DFT results

Crystal  Space group  System  observed  Theory  Remark  Result
tetragonal AlFe4Si3  P4/mmm, tetragonal  -  -  r²SCAN  -  density of states within about 0.2 eV of the Fermi level 0.334 states/eV per atom
tetragonal Sb2InSn  P4/mmm, tetragonal  -3% equibiaxial strain in (001), other strain components zero  -  optB88-vdW  doubtful: the k-mesh, or the interpolation on it, may be too coarse  density of states within about 0.2 eV of the Fermi level 0.546 states/eV per atom; mean Fermi velocity 8.387 10⁵ m/s
MnAl2HfO6  R3  -  -  r²SCAN  not the ground state  bulk modulus 191 GPa
orthorhombic Na4C4P3N  Amm2, orthorhombic  -  -  r²SCAN  -  hole mass (harmonic mean over directions) 2.268 m_e; energy relative to the Fmm2 order -2.869 meV/atom
orthorhombic AlLaC  Cmcm, orthorhombic  -  -  LDA  -  density of states within about 0.2 eV of the Fermi level 0.205 states/eV per atom
alpha-VSr2O4  I4/mmm, tetragonal  -  VSr2O4 (I4/mmm): band gap 0.2 eV (film, optical conductivity)  r2SCAN+SOC  -  calculated band gap 0.0 eV
cubic InFe7N2  Fm-3m, cubic  (001) in-plane biaxial strain of +1.5%  -  PET-OMat-S (machine-learned potential)  -  energy relative to the unstrained cell 4.572 meV/atom; mean in-plane stress, positive in tension 4.122 GPa
ScCo3B2  P6/mmm  -  -  PET-OMat-S (machine-learned potential)  without LO-TO splitting  highest zone-center phonon frequency 670 cm⁻¹
tetragonal Mg4CsSbAs2  P4/mmm, tetragonal  (100) in-plane biaxial strain of +2%  -  DSH  -  calculated smallest direct gap 1.742 eV
trigonal WV3Si2C6  P3m1, trigonal  -  -  LDA  -  density of states within about 0.4 eV of the Fermi level 0.549 states/eV per atom
HgZnO2  R-3m  -0.8% biaxial strain in the (10-10) plane  -  HSE06  doubtful: a label or description may not fit the structure that was computed  calculated smallest direct gap 2.555 eV; hole mass (harmonic mean over directions) 1.153 m_e; energy relative to the unstrained cell 1.712 meV/atom; mean in-plane stress, positive in tension -1.880 GPa
cubic Al4Ni7CoMn4  P-43m, cubic  -  -  r²SCAN  doubtful: it includes the strain energy of another functional's geometry  formation energy -0.5 eV per atom
trigonal La2NOCl  P3m1, trigonal  -  -  DD-RSH-CAM  -  calculated band gap 4.2 eV
tetragonal Ni2PdLu3  P4/mmm, tetragonal  +2% equibiaxial strain in (100), other strain components zero  -  r²SCAN  -  mean distance to the nearest neighbour 2.898 Å; shortest distance from Lu to its first shell of neighbours 2.879 Å; longest distance from Lu to its first shell of neighbours 3.612 Å
Mn3GaVSe8  R3m  -  -  PBEsol  doubtful  volume 19 Å³ per atom
cubic MgAuY2  Fm-3m, cubic  (111) in-plane biaxial strain of +2%  -  HSE06  -  calculated band gap 0.0 eV